How well do first-principles methods describe Mg2EuAs2 (P-3m1)?

Lattice constant a: experiment: 4.393 Å (X-ray diffraction) | calculated: DFT-PBEsol 4.362 Å
Lattice constant c: experiment: 7.321 Å (X-ray diffraction) | calculated: DFT-PBEsol 7.098 Å